- tetragonal In1 Ir1 Rh1 Ta1 (#119): r2SCAN intrinsic resistivity at 300 K 38.6 uOhm cm
- tetragonal La1 Pd2 Sr1 (#123): r2SCAN intrinsic resistivity at 300 K 18.4 uOhm cm
- tetragonal Ba1 N1 Sn1 Sr2 (#123): PBEsol intrinsic resistivity at 300 K 53.6 uOhm cm
- TiAg2Sb (P4/mmm), on the lattice of TiCu2Sb: PBEsol intrinsic resistivity at 300 K 10.3 uOhm cm
- fluorite-type LuH2 (#225): r2SCAN intrinsic resistivity at 300 K 14.1 uOhm cm [measured: resistivity 9.3 μΩ cm (cubic fluorite, 295 K, four-probe resistivity)]
- hexagonal Ga1 Hf4 In1 N2 (#187): PBEsol intrinsic resistivity at 300 K 27.5 uOhm cm
- tetragonal Co1 Pt1 Si1 (#129): r2SCAN intrinsic resistivity at 300 K 24.5 uOhm cm
- cubic Pt7 Te1 (#225): PBEsol intrinsic resistivity at 300 K 66.3 uOhm cm
- HfTiWSi6 (P2): r2SCAN intrinsic resistivity at 300 K 17.4 uOhm cm
- VMo (Pm-3m): PBEsol intrinsic resistivity at 300 K 5.1 uOhm cm
- TaGeSi (C2/m): r2SCAN intrinsic resistivity at 300 K 10.6 uOhm cm [measured: TaGeSi (P6222): resistivity 60 μΩ cm (298 K)]
- rhombohedral La1 Pt1 Zn2 (#160): r2SCAN intrinsic resistivity at 300 K 43.4 uOhm cm
- cubic Al1 Pt1 Si1 (#216), lattice parameters set to PtGaSi values: r2SCAN intrinsic resistivity at 300 K 10.4 uOhm cm
- cubic Al2 Mg6 N1 (#225), lattice parameters set to Mg6Ga2N values: r2SCAN intrinsic resistivity at 300 K 12.3 uOhm cm
- tetragonal Cu1 Nb1 Ta1 W1 (#99): PBEsol intrinsic resistivity at 300 K 27.6 uOhm cm
- monoclinic Mo5 Nb1 Ta2 (#12): PBEsol intrinsic resistivity at 300 K 5.1 uOhm cm